{"compound": "Hf3CN2", "space_group": "P-3m1", "system": "+1.6% biaxial strain in the (0001) plane", "method": "PET-MAD-S 1.6 (machine-learned potential)", "volume [Å³/atom]": 12.2}
{"compound": "rhombohedral LaFeO₃", "space_group": "R3̄c, rhombohedral", "system": "at 12 GPa", "lab value": "LaFeO3 (Pnma) at ambient pressure: volume = 12.14 Å³/atom (275 K, diffraction)", "method": "DFT (PBEsol)", "volume [Å³/atom]": 10.5}
{"compound": "orthorhombic Mg₂CdZn₂Te₅", "space_group": "Imm2, orthorhombic", "system": "+0.75% biaxial strain in the (010) plane", "method": "DFT (PBEsol)", "volume [Å³/atom]": 31.5}
{"compound": "monoclinic PtP₂SnSe₆", "space_group": "C2, monoclinic", "system": "+0.5% uniaxial strain along [001]", "method": "rev-vdW-DF2", "volume [Å³/atom]": 26.3}
{"compound": "trigonal Hg₂SSe", "space_group": "P3m1, trigonal", "system": "-3.6% biaxial strain in the (0001) plane", "method": "PET-MAD-S 1.6 (machine-learned potential)", "volume [Å³/atom]": 26.8}
{"compound": "tetragonal Ba₂FeTaO₆", "space_group": "P4/mmm, tetragonal", "method": "PET-OMat-S (machine-learned potential)", "remark": "not the ground state", "volume [Å³/atom]": 13.9}
{"compound": "AuHgPb8", "space_group": "C222", "system": "-3% biaxial strain in the (010) plane", "method": "DFT (PBE)", "volume [Å³/atom]": 30.4}
{"compound": "Ga4As3P", "space_group": "P-43m", "method": "SevenNet-0 (machine-learned potential)", "volume [Å³/atom]": 22.9}